Simulation summary

SnFeH2 (Cmmm) | DFT (PBEsol) | ρ_calc 7.324 g/cm^3 | cell parameter a 6.261 Å | ⟨d_NN⟩ (Sn site, 7-fold coordination) 2.321 Å
Sn3SiC4 (P-43m), P-43m-ordered | DFT (PBE) | cell parameter a 4.902 Å | ρ_calc 6.095 g/cm^3 | mean NN distance 2.034 Å
Ba2LaNbO6 (C2/m), biaxially strained by -2.4% in the (001) plane | r2SCAN meta-GGA | m_h* (harmonic average over directions) 2.472 m_0 | strain-induced change in total energy 10.47 meV atom⁻¹ | ⟨σ_∥⟩ (tension positive) -4.407 GPa
Ca3VCAs2 (P-6m2) | DFT (PBEsol) | total magnetic moment per atom 0.3 μB/atom
CdHgSSe (R3m) | Stillinger-Weber (force field) (remark: without LO-TO splitting) | highest-frequency Γ mode without LO–TO splitting 357 cm-1
Sn2GeSiSe8 (Pmmm) | r2SCAN meta-GGA | formation energy -0.1 eV/atom
Hf4C3Si (P6_3/mmc) | PET-MAD-S 1.6 (machine-learned potential) | bulk elastic modulus 184 GPa
GaS, isolated sheet, biaxial in-plane strain ε = +1.2% | r2SCAN+SOC | strain-induced change in total energy 2.817 meV atom⁻¹ | mean in-plane 2D stress (positive = tensile) 1.300 N/m
Co2NiSi6 (P-3m1), under 16 GPa | r2SCAN meta-GGA | density of electronic states g(E) within roughly 0.2 eV on either side of the Fermi level 0.195 states/eV per atom
MgGeN2 (P3m1), biaxially strained by -2.25% in the (0001) plane, cell otherwise fixed | DFT-LDA | strain-induced change in total energy 14.07 meV atom⁻¹ | ⟨σ_∥⟩ (tension positive) -9.148 GPa
ScGe2SbTe5 (P3m1), +1% uniaxial strain parallel to [11-20] | PBE+D2 | m_h* (harmonic average over directions) 0.117 m_0
CuAu-type PtNi, under 4 GPa | r2SCAN meta-GGA | density of electronic states g(E) within roughly 0.2 eV on either side of the Fermi level 1.728 states/eV per atom
BaSrHf2O6 (P4/mmm), under 12 GPa | GW (G0W0@PBE) | calculated band-gap energy 5.3 eV
InScO3 (R-3c) | DFT (PBE) | effective mass of electrons 0.34 m_0
YAl3B2N6 (P3m1) | r2SCAN meta-GGA | formation energy -0.5 eV/atom
TaNbO5 (P2/m), biaxially strained by +1.2% in the (001) plane | r2SCAN meta-GGA (remark: doubtful) | m_h* (harmonic average over directions) 4.909 m_0
3C-SiC | HSE06@PBE | calculated band-gap energy 2.3 eV; vs experimental value: band gap = 2.4 eV (3C, indirect, low temperature)
Ga4TeSeS2 (P3m1) | PBE0 | calculated band-gap energy 1.8 eV
NaNbS2 (P6_3/mmc) | r2SCAN meta-GGA | effective mass of electrons 0.61 m_0
alpha-GaN, lattice parameters set to AlN values | HSE06 hybrid DFT | calculated direct band gap 3.714 eV; vs experimental value: unstrained GaN (hexagonal, P63mc): band gap = 3.4 eV
HfZrO4 (I4_1/a) | DFT-LDA (remark: doubtful: it includes the strain energy of another functional's geometry) | ΔE (vs. P-4m2 phase) 1.02 meV atom⁻¹
Mg2WB6 (P6/mmm) | DFT (PBE) | formation energy -0.2 eV/atom
defect chalcopyrite HgGa2Se4 (I-4) | DFT (PBE) | effective mass of electrons 0.11 m_0
Mo (Im-3m), under 12 GPa | DFT (PBEsol) | volume 15 Å^3/atom; vs experimental value: Mo (Im-3m) at ambient pressure: volume = 15.59 Å³/atom (diffraction)
TaReMo2P4 (Pmm2), biaxially strained by +2% in the (001) plane | AM05 | density of electronic states g(E) within roughly 0.2 eV on either side of the Fermi level 0.433 states/eV per atom
CuPt-ordered Ga2PAs, +1.5% uniaxial strain parallel to [11-20] | DFT (PBE) (remark: without LO-TO splitting) | highest-frequency Γ mode without LO–TO splitting 337 cm-1
IrMoS4, isolated sheet | DFT (PBEsol) | calculated band-gap energy 0.0 eV
WSeTe, isolated sheet, uniaxial ε = +1.5% along the shortest lattice translation | DFT (PBEsol) | softest optical mode frequency at q = 0 (negative if unstable) 139.1 cm-1
GeSi3O8 (P2/m), biaxially strained by +3% in the (001) plane, cell otherwise fixed | DFT (PBEsol) | effective mass of electrons 0.38 m_0
PbSnS3 (R3m) | PET-OMat-S (machine-learned potential) (remark: without LO-TO splitting) | highest-frequency Γ mode without LO–TO splitting 314 cm-1
Pb3As2O8 (C2) | DFT (PBE) | effective mass of electrons 1.24 m_0
BaH2 (Fm-3m) | DFT (PBEsol) | ρ_calc 3.812 g/cm^3 | mean NN distance 2.701 Å | cell parameter a 6.239 Å | ⟨d_NN⟩ (Ba site, 8-fold coordination) 2.701 Å; vs experimental value: BaH2 (Pnma): density = 4.21 g/cm³ (298 K)